When Li_Mg (6-fold site) in Mg2PdO4 (Imma) (1 out of 16) is calculated with r2SCAN, the substitution energy E_sub is 3.7 eV. When Ag7Cu (P4/mmm) is calculated with PET-OMAD-S (machine-learned potential), the V/N is 16 Å³ per atom. We ran r2SCAN on Zr_Ti in TiRhAs (Pnma) (12.5% Zr doping) and found that its length of lattice vector a is 6.403 Å, its lattice parameter b is 3.827 Å, its c lattice constant is 7.417 Å, its mean distance between the dopant and its 15 nearest neighbours is 3.002 Å and its change in average atomic volume is 1.396 %. When the (001) surface of AgAl (Fd-3m) (4.0 Å film) is calculated with LDA (remark: doubtful: the k-mesh, or the interpolation on it, may be too coarse), the work function φ is 4.5 eV. When the (001) MgIrO4 surface (P2_1/c) (7.5 Å thick film) is calculated with PBEsol, the surface energy per unit area is 1.4 J/m2. When neutral C_i in RbC3O3 (C2/m) (28-atom host supercell) is calculated with PBEsol, the optical transition energy (median) is 1.640 eV. When RuNi4Al5 (P4/m) is calculated with HSE06, the theoretical band gap is 0.0 eV. We ran PBEsol on In substituting for Hg (site 1 of 3) in Cd3Hg3S5Se (P1) (1 in 9) and found that its substitution energy E_sub is -0.5 eV. We ran HSE06 on Cu2GeS3 (Imm2) (remark: doubtful) and found that its theoretical band gap is 0.6 eV. Measurements on Cu2GeS3 (Cc) find a band gap of 1.65 eV (powder, 295 K, quantum-efficiency edge). We ran HSE06 on the (110) surface of SnGe2 (Imma) (4.0 Å film, hydrogen-capped) and found that its theoretical band gap is 3.6 eV. We ran DD-RSH-CAM on In2Ga2P3As (P3m1) and found that its theoretical largest energy gap near the Fermi level is 0.977 eV and its theoretical E_LUMO − E_HOMO is 0.977 eV. When P_N in Ti2AlN MAX phase (1 out of 8) is calculated with HSE06, the substitution energy E_sub is 3.4 eV. We ran r2SCAN on SrSm2Al2O7 (I4/mmm) and found that its maximum local spin moment is 4.900 μB. When AcOBr (P4/nmm) is calculated with MACE-MPA-0 (machine-learned potential), the ΔEf is -3.2 eV atom⁻¹. When neutral Y_In (site 1 of 3) in YSc2In3N6 (Pmm2) (24-site supercell, all Δμ = 0 relative to the elemental phases) is calculated with LDA (remark: doubtful: it includes the strain energy of another functional's geometry), the E_form is -4.2 eV. We ran r²SCAN+D3(BJ) on Ga_Sn (next to 6 Se) in TaSn2SSe5 (P3m1) (1 out of 8) and found that its electronic density of states near the Fermi level (within about 0.4 eV) is 0.288 states/eV per atom.